According to PET-OMat-S (machine-learned potential), zinc-blende AlP in F-43m (+2.4% uniaxial strain along [001]) has a volume of 21.1 Å³/atom.

According to AM05, ScAuO2 in P63/mmc has a volume of 13.6 Å³/atom.

Measurements on ZnS (F-43m) at ambient pressure find a volume of 19.09 Å³/atom (diffraction). At the PBE level, zincblende zinc sulfide (pressurized to 5 GPa) shows a volume of 19.0 Å³/atom.

In experiments on unstrained NbC (Fm-3m), the volume is 11.16 Å³/atom (diffraction). At the PBEsol level, rocksalt niobium carbide (+0.8% (001) biaxial strain) shows a volume of 11.2 Å³/atom.

Experiment gives Na3P (P63/mmc) a volume of 23.32 Å³/atom (165 K, diffraction). At the PET-OMat-S (machine-learned potential) level, hexagonal sodium phosphide shows a volume of 23.6 Å³/atom.

Experiment gives unstrained CoSi2 (Fm-3m) a volume of 12.87 Å³/atom (diffraction). According to PBEsol, fluorite-type cobalt disilicide (uniaxial [001] strain of -2%) has a volume of 12.4 Å³/atom.

At the PBEsol level, B2AsSb in R3m shows a volume of 15.7 Å³/atom.

As measured, NaHF2 (R-3m) at ambient pressure has a volume of 11.98 Å³/atom (diffraction). According to PBEsol, NaHF2 (sodium bifluoride) in R-3m (pressurized to 6 GPa) has a volume of 10.4 Å³/atom.

As measured, TiAl2 (Cmmm) has a volume of 16.09 Å³/atom (diffraction). According to EAM (force field), TiAl2 in Fm-3m has a volume of 21.3 Å³/atom.

In the lab, unstrained SrCN2 (R-3m) shows a volume of 17.12 Å³/atom (293 K, diffraction). According to PBEsol, beta-strontium cyanamide in R-3m (+0.8% (0001) biaxial strain) has a volume of 17.1 Å³/atom.

As measured, unstrained InP (F-43m) has a volume of 25.41 Å³/atom (diffraction). At the TPSS level, zincblende indium phosphide (uniaxial [110] strain of +2.4%) shows a volume of 26.6 Å³/atom.

At the PBEsol level, GaAlP2 in P3m1 (+1% uniaxial strain along [0001]) shows a volume of 20.4 Å³/atom.

Measurements on LaCu2 (P6/mmm) find a volume of 20.81 Å³/atom (diffraction). At the r2SCAN level, LaCu2 in P6/mmm shows a volume of 20.6 Å³/atom.

In experiments on unstrained Li2CN2 (I4/mmm), the volume is 11.78 Å³/atom (diffraction). According to PET-OMAD-S (machine-learned potential), Li2CN2 (lithium cyanamide) in I4/mmm (uniaxial [001] strain of +1%) has a volume of 11.6 Å³/atom.

According to PBE, antifluorite rubidium telluride in Fm-3m (uniaxial [001] strain of -3%) has a volume of 52.2 Å³/atom.

Experimentally, AuGa2 (Fm-3m) has a volume of 18.57 Å³/atom (diffraction). According to PBE, AuGa2 in Fm-3m has a volume of 20.0 Å³/atom.